Simulation summary

Compound, Space group, Case, experiment, Theory, Remark, Result
FeZn3C4, Immm, at 4 GPa, -, GGA-PBEsol, -, lattice constant a 3.440 Å; lattice constant b 4.264 Å; lattice constant c 10.44 Å; density 6.506 g/cm³; mean distance to the nearest neighbour 1.753 Å; shortest distance from Zn to its first shell of neighbours 2.163 Å
CuGaS2, P3m1, -1% biaxial strain in the (0001) plane, -, GGA-PBEsol, doubtful, mean distance to the nearest neighbour 2.222 Å; shortest distance from S to its first shell of neighbours 2.197 Å; strain normal to the (0001) plane 0.612 %
YSc2In2N5, Imm2, "biaxial ε∥ = -0.8%, (001) plane", -, GGA-PBEsol, doubtful, mean electronic relative permittivity 9.478; long-wavelength refractive index (mean over directions) 3.079
Fe, I4/mmm, "biaxial ε∥ = -1%, (001) plane", "Fe (bct, I4/mmm): saturation moment per atom 2.2 μB (40 K, 0.8 nm film on MgO(001), Au capped, polarised neutron reflection)", GGA-PBE, -, net magnetic moment 0.00 μB per atom
CaLa2S4, I-42d, "biaxial ε∥ = +2%, (001) plane", -, GGA-PBEsol, -, "hole mass (harmonic mean over directions) 0.813 m_e; energy relative to the unstrained cell 7.834 meV/atom; mean in-plane stress, positive in tension 2.687 GPa"
Ti2V2Si3Ge, Pm, -1.2% uniaxial deformation along [100], -, r²SCAN, -, longest distance from Ti to its first shell of neighbours 2.794 Å; mean transverse strain 0.317 %
AlGaNAs, Pm, -, -, PET-OMat-S (machine-learned potential), -, lowest optical phonon at the zone centre (negative if imaginary) 51.88 cm⁻¹
HgBiSe2S, -, two-dimensional crystal, -, PW91, -, electron affinity 4.61 eV
h-BN, P6_3/mmc, -, volume 9.04 Å³/atom (diffraction), DFT-LDA, -, volume 8.7 Å³ per atom
CdAs2O6, P-31m, "biaxial ε∥ = +0.75%, (0001) plane", -, DFT-LDA, -, "energy relative to the unstrained cell 1.480 meV/atom; mean in-plane stress, positive in tension 2.896 GPa"
CrVS4, P-6m2, -, -, rev-vdW-DF2, -, net magnetic moment 0.09 μB per atom
SnWO5, Cm, +1.5% biaxial strain in the (001) plane, -, GGA-PBEsol, -, "energy relative to the unstrained cell 4.447 meV/atom; mean in-plane stress, positive in tension 3.604 GPa"
Re2S3Se, P3m1, -, -, DFT-LDA, -, density of states at the Fermi level 0.919 states/eV per atom; largest spin moment on one atom 0.000 μB
WMo3Se8, P-6m2, sheared by +4.5% between the [0001] and [11-20] axes, -, DFT-LDA, -, calculated band gap 0.67 eV
wurtzite GaP, P63mc, -0.75% biaxial strain in the (0001) plane, -, GGA-PBE, -, strain normal to the (0001) plane 0.262 %
InBPAs, Pmm2, -, -, GGA-PBEsol, without LO-TO splitting, highest zone-center phonon frequency 602 cm⁻¹
TiRuNiSi2, I-4m2, -, -, SCAN, doubtful: it includes the strain energy of another functional's geometry, formation energy -0.62 eV per atom
Li6CoMnN4, I222, "biaxial ε∥ = -1.5%, (001) plane", -, r2SCAN+rVV10, doubtful, density of states within about 0.4 eV of the Fermi level 0.389 states/eV per atom
HfNbO4, C2/m, -, -, GGA-PBE, -, formation energy -3.00 eV per atom
MnCrF4, Cmmm, -, -, GGA-PBEsol, -, volume 12.5 Å³ per atom
TaNbC2, P-6m2, at 10 GPa, -, GGA-PBE, -, lowest optical phonon at the zone centre (negative if imaginary) 213.1 cm⁻¹
Pb3ZrTi2O9, Cmm2, sheared by +6.75% between the [010] and [100] axes, -, GGA-PBE, -, mean distance to the nearest neighbour 2.015 Å; shortest distance from Pb to its first shell of neighbours 2.466 Å; longest distance from Pb to its first shell of neighbours 2.907 Å
SiGe, P3m1, +3% biaxial strain in the (0001) plane, "Si0.5Ge0.5 (diamond-type random alloy, Fd-3m): highest zone-centre phonon 490 cm⁻¹ (film, 300 K, Raman scattering)", GGA-PBEsol, without LO-TO splitting, highest zone-center phonon frequency 460 cm⁻¹
rock-salt MgTe, -, -, "MgTe (phase not stated): zone-centre TO phonon 235 cm⁻¹ (300 K, Raman spectroscopy)", GGA-PBEsol, without LO-TO splitting, highest zone-center phonon frequency 156 cm⁻¹